Calculated properties

rSCAN predicts that the (001) face of fcc Zn (film thickness 9.6 Å) has a calculated electronic band gap of 0.00 eV. When bulk Zn (P63/mmc) is measured, the band gap is 0 eV (a metal, no gap).

PBE0@PBE gives a sheet of HfZrS4 in C2/m (number of layers: 2) a calculated electronic band gap of 2.64 eV.

HSE06@PBE gives the (001) face of GeO2 in Pa-3 (film thickness 4.8 Å) a calculated electronic band gap of 2.57 eV. In experiments on bulk GeO2 (amorphous), the optical gap is 5.6 eV (absorption edge, fused glass).

HSE06@PBE gives the (010) face of Ge5Si in Imm2 (H-capped slab of thickness 6.0 Å) a calculated electronic band gap of 1.88 eV.

HSEsol predicts that the (001) face of diamond-cubic Ge in Fd-3m (H-capped slab of thickness 5.8 Å) has a calculated electronic band gap of 2.52 eV.

PBE gives the (11-20) face of TaPbSe2 in P-6m2 (film thickness 6.8 Å) a calculated electronic band gap of 0.00 eV. Experimentally, bulk TaPbSe2 (P-6m2) has a band gap of 0 eV (a metal, no gap).

PBE predicts that the (100) face of HgSO4 in Pmn21 (film thickness 13.1 Å) has a calculated electronic band gap of 1.59 eV. When bulk HgSO4 (Pmn21) is measured, the band gap is 4.13 eV (298 K, UV-Vis-NIR transmittance).

WC gives a (100) film of Y2O3 (about 11 Å thick) a calculated electronic band gap of 3.65 eV.

rev-vdW-DF2 gives LiCuIn2F8 in C2/m a calculated electronic band gap of 0.00 eV.

HSE06 predicts that the (110) face of LiBiI4 in Imma (film thickness 12.5 Å) (remark: doubtful: differences from other cells or methods may come from unequal k-meshes, smearings or other settings) has a calculated electronic band gap of 2.77 eV.

PBEsol predicts that Sc2InGaO6 in R3 has a calculated electronic band gap of 3.28 eV.

HSE06@PBE gives the (010) face of monoclinic Ga2Se3 (film thickness 5.8 Å) a calculated electronic band gap of 2.25 eV. When bulk Ga2Se3 (β, Cc) is measured, the band gap is 2.04 eV (77 K, indirect, electroabsorption).

HSE06@PBE predicts that a sheet of Bi2S3 in R-3m (number of layers: 3) has a calculated electronic band gap of 1.34 eV. In experiments on bulk Bi2S3 (orthorhombic, Pnma), the band gap is 1.3 eV.

r2SCAN predicts that Ga4PN3 in P3m1 has a calculated electronic band gap of 0.00 eV.

LDA predicts that the (11-20) face of Ag2F in P-3m1 (film thickness 7.2 Å) has a calculated electronic band gap of 0.00 eV. When bulk Ag2F (hexagonal, P-3m1) is measured, the band gap is 0 eV (a metal, no gap).

HSE06@PBE gives the (10-10) face of SiGe in P63mc (H-capped slab of thickness 10.2 Å) a calculated electronic band gap of 1.38 eV. As measured, Si0.5Ge0.5 (alloy, amorphous) has an optical gap of 1.45 eV (film, hydrogenated a-Si,Ge:H, about 50 at.% Ge, glow discharge, Tauc plot).

GW (G0W0 from PBE) gives MgZnGe2O6 in R3 a calculated electronic band gap of 4.65 eV.

PBE predicts that the (110) face of SnSe2 in I-42d (film thickness 17.8 Å) has a calculated electronic band gap of 1.11 eV. Experiment gives bulk SnSe2 (1T layered hexagonal (trigonal), P-3m1) a band gap of 1.21 eV (77.6 K, scanning tunneling spectroscopy).

GLLB-SC gives a sheet of InS a calculated electronic band gap of 2.96 eV.

PBE predicts that a (10-10) film of TaMoN2 (t ≈ 8 Å, outermost N atoms replaced with C) has a calculated electronic band gap of 0.00 eV.

HSE06 predicts that Sb2ScFeO6 in R3m (remark: not the ground state) has a calculated electronic band gap of 3.61 eV.

PBE predicts that WTeMo2O12 in I4mm has a calculated electronic band gap of 1.11 eV.

HSE06@PBE gives a sheet of WSSe in R3m (number of layers: 2) a calculated electronic band gap of 1.47 eV. When WSSe (R3m) is measured, the optical gap is 1.84 eV (film, 1 layer, photoluminescence band centre).

HSE06@PBE gives the (100) surface of HfGeO4 in Cmmm (13.0 Å film) a calculated electronic band gap of 2.84 eV.

PBE predicts that the (010) face of Pt2SSe2Te in Cm (film thickness 3.8 Å) has a calculated electronic band gap of 0.57 eV.

LDA gives Y2ScAlO6 in R-3 a calculated electronic band gap of 4.33 eV.

HSE06@PBE gives the (010) surface of Ta2O5 in Cmmm (6.5 Å film) a calculated electronic band gap of 3.79 eV. In the lab, bulk Ta2O5 (phase not stated) shows a band gap of 3.9 eV.

PBE gives Sc2AlN3 in Immm a calculated electronic band gap of 0.53 eV.

RPBE predicts that the (010) surface of baddeleyite-type TiO2 in P21/c (9.7 Å film) has a calculated electronic band gap of 2.00 eV. Measurements on TiO2 (TiO2(B)) find a band gap of 3.0 eV (n-type).

LDA gives the (110) surface of CoNiAl2 in P4/mmm (6.0 Å film) a calculated electronic band gap of 0.00 eV.

GLLB-SC gives a (100) film of NaHS (about 11 Å thick (on the ordered crystal's own axes), with Ag for the outermost Na) a calculated electronic band gap of 3.57 eV.

LDA predicts that the (100) face of Zn5S4Se in Imm2 (film thickness 7.7 Å) has a calculated electronic band gap of 2.24 eV.